rVV10 predicts that triclinic thallium antimony disulfide has a volume of 28 Å³/atom. As measured, it has a volume of 26.66 Å³/atom (diffraction).
hybrid DFT (HSE06) gives Pd3Si [Pnma] a volume of 14 Å³/atom.
AM05 predicts that tetragonal caesium superoxide has a volume of 24 Å³/atom. When it is measured, the volume is 24.55 Å³/atom (diffraction).
DFT-PBE gives PtSe2 [P-3m1] (remark: it relaxed far from the starting structure; the highest polar mode's) a Γ-point TO mode frequency of 222 cm^-1.
r2SCANh gives rhombohedral diantimony tritelluride an E_form of -0.1 eV per atom. Measurements on Sb2Te3 (R-3m) find a formation enthalpy of -57 kJ/mol (trigonal).
PBE+U predicts that CoCO3 [R-3c] has an E_form of -1.6 eV per atom. In experiments on it, the formation enthalpy is -172.39 kcal/mol (298 K).
MS2 gives C14 HfMn2 [P63/mmc, hexagonal] a local spin moment on Hf of 0.07 μ_B and a local spin moment on Mn of 1.98 μ_B.
r2SCAN+D4 gives Yb2CdS4 [Fd-3m] an a of 11.082 Å. Measurements on it find a = 11.068 Å (spinel).
PBE0 gives LiSrAlF6 (lithium strontium hexafluoroaluminate) [P-31c, trigonal] an a of 5.094 Å and a unit-cell parameter c of 10.288 Å. As measured, it has a = 5.084, c = 10.21 Å (LiCaAlF6 type).
hybrid DFT (HSE06) gives ZnSnSb2 (zinc tin antimonide) [I-42d, tetragonal] an E_form of -0.1 eV per atom.
MS2 predicts that alpha-anhydrous cadmium sulfate [Pmn21, orthorhombic] has an a of 6.556 Å, a unit cell dimension b of 4.724 Å and a unit-cell parameter c of 4.754 Å. In the lab, CdSO4 (Pmn21) shows a = 6.558, b = 4.698, c = 4.719 Å (diffraction, on the paper's own axes).
vdW-DF2 gives Cs2Sb [Pnma, orthorhombic] an E_form of -0.5 eV per atom.